First-principles data

Formula, Symmetry, Method, Result, measured
hexagonal GaTi2, "P63/mmc, #194", HSEsol, volume 15.7 Å³/atom, volume = 16.15 Å³/atom (diffraction)
triclinic niobium(V) iodide (NbI5), "P-1, #2", HSE06 hybrid DFT, formation energy -0.52 eV/atom, NbI5 (phase not stated): formation enthalpy = -268.6 kJ/mol (298 K)
TlBiTe2, R-3m, MS2, lattice constant a 4.505 Å; lattice constant c 23.179 Å, "a = 4.509, c = 23.13 Å (F5_1)"
alpha-manganese monoarsenide, "P63/mmc, #194", optB88-vdW, lattice constant a 3.661 Å; lattice constant c 5.510 Å, "a = 3.71, c = 5.69 Å (NiAs type)"